We ran GGA-PBE on YScGaN3 [P3m1, #156] and found that its calculated lowest direct bandgap is 1.800 eV.
When FeNiGe2 [Pmc21, #26] (-1.5% equibiaxial strain in (001)) is calculated with GGA-PBE, the maximum first-shell bond length around germanium is 2.820 Å and the out-of-plane strain ε⊥ for the (001) orientation is 1.746 %.
When GaAl5P3As3 [Cm, #8] is calculated with HSE06@PBE, the calculated lowest direct bandgap is 2.356 eV.
When Sc2Fe3Ga [P63/mmc, #194] is calculated with GGA-PBEsol, the DOS within ~0.4 eV of EF is 0.930 states/eV per atom, the spin polarization near EF is -20.29 % and the largest single-site spin moment (m_max) is 1.604 Bohr magnetons.
When ordered InP0.5Sb0.5 [R3m, #160] (+1.6% biaxial strain in (11-20), no Poisson relaxation) is calculated with GGA-PBEsol, the DOS within ~0.2 eV of EF is 0.059 states/eV per atom, the energy difference ΔE with respect to the unstrained lattice is 5.572 meV atom⁻¹ and the average in-plane stress (tensile positive) is 1.814 GPa.
When alpha-strontium manganite [P63/mmc, #194] (-4.5% biaxial strain in (0001), no Poisson relaxation) is calculated with GGA-PBE (remark: not the ground state), the net magnetization is 0.60 μB/atom.
We ran SCAN on CdSe [P3121] and found that its V/N is 25.4 Å³ per atom. When CdSe (P63mc) is measured, the volume is 28.05 Å³/atom (diffraction).
We ran PET-OMat-S (machine-learned potential) on ordered Ta0.5Nb0.5N [P-6, #174] and found that its V/N is 11.7 Å³ per atom.
We ran r2SCAN+SOC on Li3Au [Fm-3m, #225] and found that its DOS within ~0.2 eV of EF is 0.289 states/eV per atom and its mean Fermi velocity ⟨vF⟩ is 7.566 10⁵ m/s.
When VWO5 [Amm2, #38] is calculated with GGA-PBEsol, the V/N is 12.4 Å³ per atom.
We ran GGA-PBEsol on Ba2FeWO6 double perovskite [Fm-3m, #225] (+2% equibiaxial strain in (001)) and found that its net magnetization is 0.40 μB/atom.
When ScIn3Al2N6 [P3m1, #156] is calculated with PET-OMAD-S (machine-learned potential) (remark: without LO-TO splitting), the maximum zone-center phonon frequency (no LO-TO splitting) is 755 cm-1.